First-principles data

Sr5V4O15 (P-3m1, No. 164)
functional: r2SCAN
net magnetic moment: 0.00 μB/atom

MnSnSe3 (R3), +2% uniaxial strain along [0001]
functional: r2SCAN
net magnetic moment: 0.78 μB/atom

AgNi (P4/mmm, No. 123), -1.2% uniaxial strain along [001]
functional: PBEsol
net magnetic moment: 0.15 μB/atom

LaVTaO6 (P312, No. 149)
functional: r2SCAN
net magnetic moment: 0.11 μB/atom

Cs4V2S5 (Cm)
functional: r2SCAN
net magnetic moment: 0.36 μB/atom

Co4GePt (P-6m2)
functional: optB86b-vdW
net magnetic moment: 0.93 μB/atom

V2SSe3 (P3m1, No. 156), +2% biaxial strain in the (0001) plane
functional: PBE+D3(BJ)
net magnetic moment: 0.28 μB/atom

Li3Fe4NbO8 (C2/m, No. 12)
functional: PBE+U
net magnetic moment: 0.00 μB/atom

LaMnAg2 (P4/mmm, No. 123)
functional: LDA (VWN)
net magnetic moment: 1.02 μB/atom

CrTiNbN3 (P-3m1, No. 164), +3.6% uniaxial strain along [0001], other dimensions held
functional: rSCAN
net magnetic moment: 0.42 μB/atom

CrVO4 (P-421m, No. 113), -2.4% biaxial strain in the (100) plane
functional: PBEsol+U
net magnetic moment: 0.50 μB/atom

D03 Fe3Ni, at 6 GPa
functional: PBEsol
net magnetic moment: 2.08 μB/atom

HgCrV3O10 (C2/m, No. 12)
functional: PBE+U
net magnetic moment: 0.13 μB/atom

FeCo2Ni (P-6m2)
functional: r2SCAN
net magnetic moment: 1.72 μB/atom

FeCu3Co4Mn4Ni4 (I4mm, No. 107)
functional: r2SCAN
net magnetic moment: 1.61 μB/atom

cubic Co3O4
functional: LDA
remark: doubtful: the run may have ended in a false, metastable or unconverged electronic or spin state
net magnetic moment: 0.42 μB/atom

L10 NiFe (P4/mmm), +1.5% uniaxial strain along [001]
functional: LAK
net magnetic moment: 1.80 μB/atom
experiment: unstrained Fe0.5Ni0.5 (alloy, Fm-3m): saturation moment per atom = 1.69 μB (experimental value quoted from Swartzendruber et al.)

FeNiO2 (C2/m, No. 12)
functional: PBEsol
net magnetic moment: 0.00 μB/atom

Y2Ti2O3S3 (P-4m2, No. 115), at 7.5 GPa
functional: PBE
net magnetic moment: 0.10 μB/atom

BaMnO3 (P63cm)
functional: LDA+U
net magnetic moment: 0.60 μB/atom

Cu2Cr2PAs (P4mm, No. 99)
functional: PBEsol
net magnetic moment: 0.02 μB/atom

double perovskite Sr2NiTeO6 (C2/m, No. 12), on the lattice of Sr2ZnTeO6
functional: r2SCAN
net magnetic moment: 0.20 μB/atom

rhombohedral BiFeO3 (R3c, No. 161), +2.25% biaxial strain in the (0001) plane
functional: LDA
net magnetic moment: 0.00 μB/atom
experiment: BiFeO3 (perovskite): saturation moment per atom = 0.01 μB (in a saturating field, 5 K, weak ferromagnetism of canted antiferromagnet, epitaxial film, SQUID magnetometry)

Tl2ZnCrF7 (Ima2, No. 46)
functional: r2SCAN
net magnetic moment: 0.27 μB/atom